DFT results

ordered Ge1.5Sn1.5N4 (R-3m); PBE; density 6.808 g/cm³; mean distance to the nearest neighbour 2.060 Å; lattice constant a 6.162 Å; lattice constant c 15.27 Å; mean distance from Sn to its 4 nearest neighbours 2.115 Å
ordered Sc0.4In0.4Al0.1Ga0.1N (Pm); PBEsol; density 6.457 g/cm³; mean distance to the nearest neighbour 2.211 Å; lattice constant a 5.520 Å; lattice constant b 3.186 Å; lattice constant c 12.94 Å; β of the conventional cell 98.18 °
ordered Zn0.5Cd0.5CuF4 (I422); PBE; density 5.259 g/cm³; mean distance to the nearest neighbour 1.986 Å; lattice constant a 5.314 Å; lattice constant c 10.22 Å; mean distance from Cd to its 8 nearest neighbours 2.355 Å; mean distance from Zn to its 8 nearest neighbours 2.232 Å
Ga3Al3As3SbP2 (P31m); r2SCAN; density 4.232 g/cm³; mean distance to the nearest neighbour 2.425 Å; lattice constant a 6.930 Å; lattice constant c 6.591 Å; mean distance from Sb to its 4 nearest neighbours 2.636 Å; mean distance from P to its 4 nearest neighbours 2.379 Å
Al2N6Sc3Y (Pm); r2SCAN; density 4.301 g/cm³; mean distance to the nearest neighbour 2.030 Å; lattice constant a 5.538 Å; lattice constant b 3.161 Å; lattice constant c 7.985 Å; β of the conventional cell 92.03 °
Mn2NiPt (I4/mmm); PBE (remark: not the ground state); density 10.85 g/cm³; mean distance to the nearest neighbour 2.638 Å; lattice constant a 4.075 Å; lattice constant c 6.702 Å; mean distance from Ni to its 8 nearest neighbours 2.638 Å; mean distance from Pt to its 8 nearest neighbours 2.638 Å
BiHf2LiO6 (R3); PBEsol; density 8.691 g/cm³; mean distance to the nearest neighbour 2.078 Å; lattice constant a 5.581 Å; lattice constant c 14.21 Å; mean distance from Hf to its 3 nearest neighbours 2.024 Å
ZrSnO4 (I41/a); PBE; density 6.436 g/cm³; mean distance to the nearest neighbour 2.027 Å; lattice constant a 5.129 Å; lattice constant c 10.75 Å; mean distance from Sn to its 4 nearest neighbours 2.004 Å; mean distance from Zr to its 4 nearest neighbours 2.141 Å
NbO10Ta2V (Pm); r2SCAN; density 4.822 g/cm³; mean distance to the nearest neighbour 1.816 Å; lattice constant a 5.438 Å; lattice constant b 3.492 Å; lattice constant c 12.07 Å; β of the conventional cell 91.19 °
PbSi3Ge2Sn2 (Fmm2); PBEsol; density 5.348 g/cm³; mean distance to the nearest neighbour 2.485 Å; lattice constant a 8.359 Å; lattice constant b 8.411 Å; lattice constant c 11.91 Å; mean distance from Si to its 4 nearest neighbours 2.489 Å
PdSn4 (Ccce); PBEsol; density 8.195 g/cm³; mean distance to the nearest neighbour 2.778 Å; lattice constant a 6.428 Å; lattice constant b 11.43 Å; lattice constant c 6.410 Å; mean distance from Pd to its 8 nearest neighbours 2.787 Å; vs expt.: a = 6.442, b = 11.445, c = 6.389 Å (on the paper's own axes)
AlAs3B4Sb2 (Imm2); PBE; density 5.101 g/cm³; mean distance to the nearest neighbour 2.182 Å; lattice constant a 3.659 Å; lattice constant b 18.40 Å; lattice constant c 5.208 Å; mean distance from Sb to its 3 nearest neighbours 2.275 Å
Cd6S3Se2Te (Cm); r2SCAN; density 5.215 g/cm³; mean distance to the nearest neighbour 2.600 Å; lattice constant a 15.88 Å; lattice constant b 4.307 Å; lattice constant c 10.21 Å; β of the conventional cell 105.4 °
ordered Sr0.75Ca0.25 (P63/mmc); PBEsol; density 2.554 g/cm³; mean distance to the nearest neighbour 4.069 Å; lattice constant a 8.200 Å; lattice constant c 6.765 Å; mean distance from Sr to its 12 nearest neighbours 4.116 Å; mean distance from Ca to its 12 nearest neighbours 4.107 Å
ordered Mo0.75W0.25O3 (P1); PBEsol; density 5.157 g/cm³; lattice constant a 5.211 Å; lattice constant b 5.290 Å; lattice constant c 7.753 Å; mean distance from W to its 6 nearest neighbours 1.930 Å; mean distance from Mo to its 6 nearest neighbours 1.931 Å
AlAs3Ga3N (Pm); PBEsol; density 5.092 g/cm³; mean distance to the nearest neighbour 2.190 Å; lattice constant a 6.203 Å; lattice constant b 3.790 Å; lattice constant c 6.589 Å; β of the conventional cell 90.48 °